{"formula": "krypton", "sg": "Fm-3m", "case": "at 4 GPa", "measured": "Kr (solid) at ambient pressure: band gap = 11.6 eV (ionization to conduction band bottom)", "xc": "HSE06+D3", "calculated band gap [eV]": 9.02}
{"formula": "C14H4S12", "sg": "P21", "case": "ε_[100] = -1.6%, uniaxial", "xc": "mBEEF", "calculated band gap [eV]": 1.71}
{"formula": "ZrW2AlC4", "sg": "C2/m", "xc": "SevenNet-0 (machine-learned potential)", "shear modulus (Hill average) [GPa]": 35.37, "Young's modulus (Hill average) [GPa]": 102.2, "Poisson's ratio (Hill average)": 0.444, "longitudinal speed of sound in a polycrystal [km/s]": 5.936, "transverse speed of sound in a polycrystal [km/s]": 1.879, "elastic Debye temperature [K]": 285.9}
{"formula": "orthorhombic CKNS", "xc": "GGA-PBEsol", "remark": "doubtful", "lowest optical phonon at the zone centre (negative if imaginary) [cm⁻¹]": 65.16}
{"formula": "In2O2Te", "sg": "I4/mmm", "xc": "r²SCAN", "calculated band gap [eV]": 0.00}
{"formula": "C10H10Br2O2", "sg": "Cc", "xc": "MVS", "remark": "doubtful", "hole mass (harmonic mean over directions) [m_e]": 4.158}
{"formula": "Ni2Pd8Ga", "sg": "C2/m", "xc": "r²SCAN", "net magnetic moment [μB per atom]": 0.32}
{"formula": "Zr2In intermetallic", "sg": "Cmcm", "xc": "r²SCAN", "elastic Debye temperature [K]": 293.7}
{"formula": "CoNiCu", "sg": "I4mm", "xc": "EAM (force field)", "shear modulus (Hill average) [GPa]": 70.79, "Young's modulus (Hill average) [GPa]": 184.6, "energy relative to the P4/nmm structure [meV/atom]": 7.37, "Poisson's ratio (Hill average)": 0.304, "longitudinal speed of sound in a polycrystal [km/s]": 5.316, "transverse speed of sound in a polycrystal [km/s]": 2.820}
{"formula": "Ti2FePt9 intermetallic", "sg": "P4/mmm", "xc": "r²SCAN", "remark": "not the ground state; without LO-TO splitting", "highest zone-center phonon frequency [cm⁻¹]": 249}
{"formula": "Na2FeBr4", "sg": "Cmmm", "case": "spins parallel", "xc": "LDA", "density of states within about 0.4 eV of the Fermi level [states/eV per atom]": 0.565, "spin polarisation near the Fermi level [%]": -99.95, "largest spin moment on one atom [μB]": 3.501}
{"formula": "iron(III) sulfide", "sg": "P-31c", "xc": "LDA", "remark": "doubtful: it includes the strain energy of another functional's geometry", "formation energy [eV per atom]": -0.68}
{"formula": "Be7CdS5Se3", "sg": "P3m1", "xc": "GGA-PBEsol", "volume [Å³ per atom]": 16.4}
{"formula": "bismuth sulfide", "sg": "R-3m", "measured": "Bi2S3 (Pnma): formation enthalpy = -143 kJ/mol (298 K)", "xc": "PET-OMAD-S (machine-learned potential)", "formation energy [eV per atom]": 0.15}
{"formula": "BeCdSeTe", "sg": "R3m", "xc": "evGW@r2SCAN", "calculated band gap [eV]": 1.70}
{"formula": "iron cobalt germanide (Fe2CoGe)", "sg": "P4/mmm", "measured": "Fe2CoGe (F-43m): saturation moment per atom = 1.35 μB (polycrystal, 5 K, SQUID magnetometry at 5 T)", "xc": "LDA", "net magnetic moment [μB per atom]": 1.30}